- In₅Al₃P₄Sb₄ [R3m], keeping the In₅Al₃As₄Sb₄ lattice: HISS+SOC calculated band-gap energy 0.00 eV
- Rb₂Pt [Fm3̄m]: DFT-r2SCAN (remark: without LO-TO splitting) highest phonon wavenumber at q = 0 (without LO–TO splitting) 76 cm⁻¹
- Zn₂SiO₄ (zinc orthosilicate) [Imma]: HISS calculated lowest direct band-gap energy E_dir 5.392 eV [expt.: Zn2SiO4 (willemite, R-3): band gap 5.4 eV]
- Ta₃Ni [Pm3̄n]: DFT-HSE06 (remark: without LO-TO splitting) highest phonon wavenumber at q = 0 (without LO–TO splitting) 283 cm⁻¹
- AgCu₂AsSe₄ [I4̄2m]: PET-MAD-S 1.6 (machine-learned potential) bulk elastic modulus 61 GPa
- Cu₂ZnSiS₄ (CZSiS) [Pmn2₁], +1.5% isotropic strain within the (001) plane: DFT-PBEsol volume per atom 17.9 A^3/atom [expt.: unstrained Cu2ZnSiS4 (Pmn21): volume 18.26 Å³/atom (296 K, diffraction)]
- BaHfAs2O8 [P-3]: MACE-MPA-0+D3(BJ) (machine-learned potential) bulk elastic modulus 38 GPa
- CaRh₂GaSi [I4mm], pressurized to 5 GPa: DFT-r2SCAN mean density of states in a window of roughly ±0.2 eV centred on EF 0.388 states/eV per atom
- SrMgTi₂O₆ [Fm3̄m]: r2SCAN+D3(BJ) ΔHf -3.14 eV/atom
- Ag₂ZnGeTe₄ [I4̄]: DFT-r2SCAN lowest ω_opt(Γ) (< 0 if imaginary) 27.62 cm⁻¹
- CaHfO₃ (calcium hafnium oxide) [R3̄]: DFT-PBEsol calculated band-gap energy 4.97 eV
- Li₂ReBr₂Cl₄ [P1̄]: r2SCAN+rVV10 (remark: not the ground state) ΔHf -1.40 eV/atom
- SrLaNaSSe₂ [Cmcm], keeping the SrLaAgSSe₂ lattice: DFT-PBEsol (remark: without LO-TO splitting) highest phonon wavenumber at q = 0 (without LO–TO splitting) 314 cm⁻¹
- Na₅CuO₄ [C2/m]: DFT-PBEsol ΔHf -1.13 eV/atom
- Ba₂MnO₃ [Immm]: PET-OMat-S (machine-learned potential) bulk elastic modulus 56 GPa
- SrCaMnSeO6 [I-4]: DFT-PBEsol (remark: not the ground state) net spin moment 0.30 μ_B/atom